Compound; Space group; Case; Theory; Remark; Result; observed
CdMnGe; P4/nmm; on the lattice of CdMnSi; DFT (PBEsol); doubtful; maximum local spin moment 1.943 Bohr magnetons; -
cubic Mn2CoAl; F-43m; -; WC; -; maximum local spin moment 3.075 Bohr magnetons; -
orthorhombic Ce3Pt4Ge2Si2; Immm; at 4.5 GPa; HSE06 hybrid DFT; -; maximum local spin moment 0.968 Bohr magnetons; -
cubic CsNiF3; Pm-3m; -; DFT (PBEsol); -; maximum local spin moment 1.580 Bohr magnetons; CsNiF3 (P63/mmc): ordered moment = 2.26 μB (for Ni, neutron diffraction)
orthorhombic NiMoO4; Cmcm; moments aligned in the same direction; N12; -; maximum local spin moment 1.494 Bohr magnetons; NiMoO4 (C2/m): ordered moment = 1.62 μB (for Ni, 1.5 K, neutron powder diffraction)
cubic SrMnIn3; Pm-3m; -; HSE06 hybrid DFT; -; maximum local spin moment 3.772 Bohr magnetons; -
monoclinic NiGeF4; C2/c; at 3 GPa; DFT-LDA; -; maximum local spin moment 1.652 Bohr magnetons; -
rhombohedral VMn2GaO6; R3; +0.8% biaxial strain parallel to (0001); HSE06 hybrid DFT; -; maximum local spin moment 4.256 Bohr magnetons; -
tetragonal Zn7CuO8; P4/mmm; +1% biaxial strain parallel to (110); HSE06 hybrid DFT; -; maximum local spin moment 0.787 Bohr magnetons; -
trigonal VSn2PtS8; P-3m1; collinear AFM, moments changing sign from one (0001) plane to the next; r2SCAN+rVV10; -; "maximum local spin moment 1.365 Bohr magnetons; energy difference E − E_FM (reference initialized as FM) -1.33 meV per V atom"; -
trigonal Pb2NiF6; P-3m1; keeping the Ba2NiF6 lattice; HSE06 hybrid DFT; -; maximum local spin moment 1.786 Bohr magnetons; -
VPtS4; Cm; spins 120° spiral; HSE06+D3(BJ); -; maximum local spin moment 1.104 Bohr magnetons; -
cubic Cr4CoGaS8; F-43m; -; BEEF-vdW; -; maximum local spin moment 2.831 Bohr magnetons; -
tetragonal NaCuPS4; I-4; -; r2SCAN meta-GGA; -; maximum local spin moment 0.360 Bohr magnetons; -
cubic BaNi4InO7; F-43m; moments aligned in the same direction; AM05; -; maximum local spin moment 1.553 Bohr magnetons; -
NiWO4; P2/c; -; PBEsol+U; -; maximum local spin moment 1.740 Bohr magnetons; ordered moment = 2.25 μB (single crystal, for Ni, single-crystal neutron diffraction)
rhombohedral NaTbO2; R-3m; -; SCAN0; -; maximum local spin moment 5.900 Bohr magnetons; -
rhombohedral Tl4MnPbF12; R-3m; at 6 GPa; HSE06 hybrid DFT; -; maximum local spin moment 2.849 Bohr magnetons; -
trigonal MnAs2O6; P-31m; 120° spiral magnetic order; WC; -; "maximum local spin moment 4.505 Bohr magnetons; energy relative to the solution from a ferromagnetic initial guess -18.21 meV per Mn atom"; -
cubic CrGa; Fd-3m; -; WC; -; maximum local spin moment 1.746 Bohr magnetons; -
tetragonal Mn2GeSe4; I-42m; -2.4% strain along [001], no Poisson relaxation; DFT (PBEsol); -; "maximum local spin moment 3.846 Bohr magnetons; MCA energy (positive for easy-axis anisotropy) -0.106 meV per atom; K_u -0.729 MJ/m³; element-resolved orbital moment for the most magnetic element 0.017 Bohr magnetons; strain energy 2.914 meV per atom"; -
cubic ZrOsCoGa; F-43m; keeping the ZrFeCoGa lattice; HSE06 hybrid DFT; -; maximum local spin moment 0.001 Bohr magnetons; -
rhombohedral LiLa2FeO6; R-3; uniaxially strained by -0.75% along [0001]; mBJ; not the ground state; maximum local spin moment 2.402 Bohr magnetons; -
MnS2; P63mc; spins parallel; HSE06 hybrid DFT; -; maximum local spin moment 3.381 Bohr magnetons; MnS2 (pyrite, Pa-3): ordered moment = 5 μB (for Mn)
orthorhombic GdOF; Cmme; -; PBEsol+SOC; -; "maximum local spin moment 6.741 Bohr magnetons; largest orbital moment magnitude on any atom 0.014 Bohr magnetons"; -
orthorhombic In2CuMnS4; Amm2; -; HSE06 hybrid DFT; -; maximum local spin moment 4.285 Bohr magnetons; -
rhombohedral NiO; R-3m; -; r2SCAN meta-GGA; -; maximum local spin moment 1.556 Bohr magnetons; ordered moment = 2 μB (rhombohedral, for Ni, neutron diffraction)
rhombohedral Sr3NiO4; R-3c; -; r2SCAN meta-GGA; -; maximum local spin moment 1.374 Bohr magnetons; -
monoclinic K6Fe2O5; Cm; uniaxially strained by +1.6% along [001]; PBEsol+U; doubtful: the result may owe much to the strain of another method's geometry; maximum local spin moment 3.585 Bohr magnetons; -
trigonal SrNi2O6; P-31m; -; HSE12; -; maximum local spin moment 0.400 Bohr magnetons; -
trigonal Mo2Re2S3Te5; P3m1; at 1 GPa; HSE03; -; maximum local spin moment 0.793 Bohr magnetons; -
triclinic C36H22Br3N10; P-1; -; HSE06+D3(BJ); -; maximum local spin moment 0.089 Bohr magnetons; -